1. ordered Si0.5Ge0.25Sn0.25 (space group P3m1, trigonal): GFN1-xTB (tight binding) volume per atom 24.8 Å³/atom
2. A15 Ta3Au, +1.5% isotropic strain within the (110) plane: SevenNet-0 (machine-learned potential) volume per atom 18.2 Å³/atom; vs observed: unstrained Ta3Au (Pm-3n): volume = 17.78 Å³/atom (diffraction)
3. ordered Sn0.5Ge0.5O2 (space group Pmn2_1, orthorhombic): GGA-PBE hole conductivity effective mass (directional harmonic mean) 1.517 m0
4. Ba3HfZr2O9 (space group Cmmm, orthorhombic): LAK (remark: doubtful) hole conductivity effective mass (directional harmonic mean) 1.298 m0